- GeSiCSn in P3m1, No. 156, Sn-site Bi, 1 in 9: DFT-LDA density of states within about 0.4 eV of the Fermi level 0.120 states/eV per atom
- BiSb3Se4Te2 in Pm, No. 6, two-dimensional (2D) nanosheet, 1 layer: HSE ionization potential 5.85 eV
- Ga3P2As in Cmc21, Zn substituting for Ga (site 2 of 3), 8.33% Zn: GGA-PBEsol theoretical widest gap near the Fermi level 0.971 eV, theoretical gap between filled and empty levels 0.000 eV
- MgCu2-type BaPd2, neutral Pd vacancy, 24-atom cell: GGA-PBEsol density of states within about 0.4 eV of the Fermi level 0.283 states/eV per atom
- GeSiO4 in Cmmm, Al substituting for Si, under +1% of biaxial strain in the (001) plane ({001} on the underlying tetragonal axes), 1 in 4: GGA-PBEsol lattice constant a 6.145 Å, lattice constant b 6.202 Å, lattice constant c 2.795 Å, mean distance from the doped site to its 6 nearest neighbours 1.886 Å, change in volume per atom 1.089 %
- ordered W0.25Mo0.75Te2 in Imm2, No. 44, neutral Te vacancy (site 3 of 4), 24-atom cell, from the pure elements: SCAN (remark: doubtful: it includes the strain energy of another functional's geometry) defect formation energy 2.90 eV
- ordered Hf0.5Zr0.5Al3(100) surface in I4mm, No. 107, 9.9 Å film: GGA-PBEsol surface energy 1.86 J/m²
- SiSn in Imm2: HSE theoretical smallest direct gap 0.332 eV
- YScInN3 in P-3m1, S substituting for N (next to 3 In and 3 Sc), 1 in 18: GGA-PBEsol lattice constant a 3.345 Å, lattice constant c 16.11 Å, mean distance from the doped site to its 6 nearest neighbours 2.541 Å, change in volume per atom 2.741 %
- IrPt, (010)-oriented slab, about 8 Å thick: GGA-PBE density of states within about 0.2 eV of the Fermi level 1.361 states/eV per atom
- periclase (MgO), (001) facet, 10.5 Å film: GGA-PBE surface energy 0.95 J/m² [measured: surface energy 1.15 J/m² (single crystal, (001) face, 298 K, in air, cleavage)]
- GaSe, sheet: GGA-PBEsol electron affinity 3.78 eV
- K in Im-3m, (111) surface, 16.6 Å film: revPBE work function 0.82 eV [measured: K (Im-3m): work function 2.3 eV]
- hafnon (HfSiO4): DFT-LDA theoretical band gap 4.97 eV [measured: HfSiO4 (amorphous): band gap 6.0 eV]
- Li2TaNbO6 in R3, No. 146: MACE-MPA-0+D3(BJ) (machine-learned potential) energy of mixing from LiNbO3 and LiTaO3 in the R-3 structure -1.213 meV/atom
- InGaZnO4 in R3m, No. 160, neutral Li interstitial, 28-atom cell, from the pure elements: GGA-PBEsol defect formation energy -0.10 eV